## Mg10ZnPb (P-62m)
PET-OMat-S (machine-learned potential) results
bulk elastic modulus: 34 GPa

## MnTiO2Br2 (Pmm2), +1% equibiaxial strain in (001)
rev-vdW-DF2 results
a: 3.477 Å
unit-cell parameter b: 3.824 Å
cell length c: 8.508 Å
ρ: 4.324 g/cm³
mean nearest-neighbor separation: 2.186 Å
minimum distance from O to its nearest neighbors: 1.936 Å

## NaLiS2 (P63/mmc), -1.5% biaxial strain in the (0001) plane
RPBE results
computed energy gap: 0.89 eV

## InGaS2 (I222), with the lattice vectors of InGaSe2
DFT-PBEsol results
remark: doubtful: the gap is so narrow that the bands may be inverted
directionally averaged hole effective mass (harmonic mean): 0.574 m_0

## In3Al3P4As2 (Cm)
HSE06@PBE results
computed energy gap: 2.18 eV

## Ti3CN2 (P-3m1), +0.5% equibiaxial strain in (0001)
DFT (LDA) results
D(E) averaged from about 0.2 eV below to about 0.2 eV above E_F: 0.375 states/eV per atom
E_strain: 0.794 meV per atom
mean biaxial stress (tension positive): 3.095 GPa

## W3GeSn5 (Fmm2)
DFT-PBE results
ρ: 11.67 g/cm³
mean nearest-neighbor separation: 2.838 Å
a: 5.045 Å
unit-cell parameter b: 15.14 Å
cell length c: 9.077 Å
Sn-site bond length averaged over the 10 nearest neighbours: 2.973 Å

## Ba2Ag2CSe (P-6m2), under 1 GPa pressure
RPBE results
remark: doubtful
D(E) averaged from about 0.2 eV below to about 0.2 eV above E_F: 0.081 states/eV per atom

## In3Al2As5 (Imm2)
DFT-PBEsol results
remark: without LO-TO splitting
ω_max(Γ): 342 cm^-1

## MnCoB8 (P2/m), +3% biaxial strain in the (001) plane
DFT-PBEsol results
D(E) averaged from about 0.2 eV below to about 0.2 eV above E_F: 0.420 states/eV per atom
spin polarization around the Fermi energy: -0.68 %
maximum spin magnetic moment on a single atom: 0.558 μ_B

## MnZnOS (P3m1), -2.25% [0001] uniaxial strain, lateral dimensions fixed
DFT-PBE results
lowest Γ-point phonon frequency excluding acoustic modes (imaginary reported as negative): 74.03 cm^-1

## Cs2IBr (Fm-3m)
DFT-PBEsol results
remark: without LO-TO splitting
ω_max(Γ): 70 cm^-1

## CdCl2 (Fm-3m)
PBE+D2 results
remark: doubtful: it includes the strain energy of another functional's geometry
enthalpy of formation: -0.88 eV/atom
experimental value: CdCl2 (R-3m): formation enthalpy = -391.5 kJ/mol (298 K)

## SnGe (P63/mmc)
r2SCAN+rVV10 results
remark: doubtful: it includes the strain energy of another functional's geometry
E − E(R-3m): 122.8 meV per atom

## FePtPdNi (Pmmm), +1.5% equibiaxial strain in (010)
EAM (force field) results
cell volume per atom: 13.0 Å^3/atom

## Hf7ZrC8 (C2/m), at 10 GPa
DFT (LDA) results
D(E) averaged from about 0.4 eV below to about 0.4 eV above E_F: 0.138 states/eV per atom

## Cd3HgS4 (P3m1), +2% uniaxial strain along [11-20], other dimensions held
TPSS results
computed minimum direct band gap: 0.659 eV

## L10 VIr (P4/mmm)
DFT-r2SCAN results
cell volume per atom: 13.7 Å^3/atom
experimental value: volume = 14.00 Å³/atom (diffraction)

## Cu3Zn2 (R-3m)
PET-MAD-S 1.6 (machine-learned potential) results
cell volume per atom: 12.4 Å^3/atom

## PtCu3 (Pm-3m)
DFT-PBE results
remark: doubtful
DOS at the Fermi level: 0.454 states/eV per atom
average band velocity magnitude at E_F: 5.779 10⁵ m/s

## CaMnAsBi (I4/mmm), +1.5% equibiaxial strain in (001)
DFT (LDA) results
total magnetic moment per atom: 0.00 μB/atom

## Ti2P4Se (P-6m2)
DFT-PBEsol results
D(E) averaged from about 0.2 eV below to about 0.2 eV above E_F: 0.604 states/eV per atom

## PtPdSi (P3m1), with the lattice vectors of PtNiSi
DFT-PBE results
computed energy gap: 0.00 eV

## zinc-blende hafnium(IV) carbide
DFT (LDA) results
cell volume per atom: 15.3 Å^3/atom